Mo (Im-3m) by LAK -> volume per atom 16.3 Å³ per atom [observed: volume 15.58 Å³/atom (diffraction)]
Li (Im-3m), started as I-43d by PET-OMAD-S (machine-learned potential) -> volume per atom 20.2 Å³ per atom [observed: volume 21.61 Å³/atom (293 K, diffraction)]
fluorite CdF2, at 12 GPa by WC -> volume per atom 12.0 Å³ per atom [observed: CdF2 (Fm-3m) at ambient pressure: volume 13.03 Å³/atom (diffraction)]
B2 RhGa (Pm-3m) by optB88-vdW -> volume per atom 14.2 Å³ per atom [observed: volume 13.55 Å³/atom (diffraction)]
fcc Ca by MS2 -> volume per atom 42.2 Å³ per atom [observed: volume 43.63 Å³/atom (299 K, diffraction)]
cubic I1 Li1 (Fm-3m), at 1 GPa by r2SCAN -> volume per atom 25.9 Å³ per atom [observed: I1 Li1 (Fm-3m) at ambient pressure: volume 27.00 Å³/atom (diffraction)]
trigonal Cd2 S1 Se1 (P3m1) by RPBE -> volume per atom 29.0 Å³ per atom
rhombohedral Al4C3 (R-3m), at 15 GPa by PBEsol -> volume per atom 10.6 Å³ per atom [observed: Al4C3 (R-3m) at ambient pressure: volume 11.42 Å³/atom (diffraction)]